Calculated properties

hexagonal titanium(IV) oxide (TiO₂) (P6₄22, no. 181); DFT-r2SCAN; volume: 19.7 Å3/atom; vs observed: TiO2 (P42/mnm): volume = 10.38 Å³/atom (diffraction)
TlGaTe2, sheet, +1.5% uniaxial strain in its plane, at right angles to a shortest lattice vector, other dimensions held; HSE06@PBE (remark: doubtful); valence band maximum below the vacuum level: 5.10 eV
cubic elemental manganese (Mn) (Fm3̄m, no. 225); PBE+SOC; bulk modulus: 289 GPa; vs observed: Mn (I-43m): bulk modulus = 131 GPa (powder, X-ray diffraction in a diamond anvil cell to 42 GPa)
cubic copper (Cu) (Fm3̄m, no. 225); DFT (LDA); electronic DOS in a window of about ±0.2 eV centered on the Fermi energy: 0.286 states/eV per atom; avg. Fermi velocity vF: 11.22 10⁵ m/s; GH: 63.08 GPa; Hill Young's modulus EH: 170.1 GPa; second-order elastic constant C11: 229.6 GPa; second-order elastic constant C12: 165.0 GPa; vs observed: shear modulus = 48.3 GPa (293 K, isotropic aggregate), Young's modulus = 130 GPa (soft), C11 = 168.4 GPa (cubic, single crystal, 298 K), C12 = 121.4 GPa (A1, single crystal, 298 K, adiabatic)
trigonal S4 Se4 Sn3 Ti1 (P3m1, no. 156); PET-OMAD-S+D3(BJ) (machine-learned potential); bulk modulus: 46 GPa
hexagonal Be1 F4 Na1 Rb1 (P6₃, no. 173), at the lattice parameters of KNaBeF₄; MS2 (remark: doubtful); mh* (harmonic average over directions): 6.036 m0
tetragonal Ba2 O6 Sc1 Ta1 (P4/mmm, no. 123), under biaxial strain of -3.6% in the (001) plane; DFT-PBEsol (remark: doubtful); mh* (harmonic average over directions): 1.573 m0
monoclinic Al3 Ga2 In1 N6 (Cm, no. 8), at 16 GPa; DFT-PBE (remark: doubtful); mh* (harmonic average over directions): 0.794 m0
S6 Sn2 Ti1, nanosheet; DFT-HSE06; valence band maximum below the vacuum level: 7.04 eV
trigonal Al1 As1 In2 Sb2 (P3m1, no. 156), under biaxial strain of +3% in the (0001) plane; DFT-r2SCAN; volume: 32.4 Å3/atom
trigonal Al2 N1 P1 (P3m1, no. 156); DFT-r2SCAN; volume: 14.9 Å3/atom
Se4 Sn1 V1, nanosheet; DFT-PBE; a-axis length: 3.556 Å; b lattice parameter: 6.662 Å; average nearest-neighbor distance: 2.561 Å; distance between the outermost atomic planes: 3.142 Å
rhombohedral Ni1 Zn1 (R3̄m, no. 166), at the lattice parameters of CuZn; DFT-PBE; electronic DOS in a window of about ±0.2 eV centered on the Fermi energy: 0.780 states/eV per atom; maximum local spin moment: 0.000 μ_B
hexagonal manganese diboride (MnB₂) (P6/mmm, no. 191), under biaxial strain of -2.4% in the (112̄0) plane; MACE-MPA-0 (machine-learned potential) (remark: not the ground state); volume: 6.9 Å3/atom; vs observed: unstrained MnB2 (P6/mmm): volume = 7.93 Å³/atom (diffraction)
ordered GeS₀.₅Se₀.₅, nanosheet, strained +2% along both in-plane axes; DFT-PBEsol; average nearest-neighbor distance: 2.437 Å; distance between the outermost atomic planes: 2.476 Å; shortest Se–neighbor distance in the first coordination shell: 2.509 Å; longest Se–neighbour distance in the first coordination sphere: 2.655 Å
Cs2SnF6 (P-3m1); HSE06@PBE; calculated lowest direct band-gap energy E_dir: 7.912 eV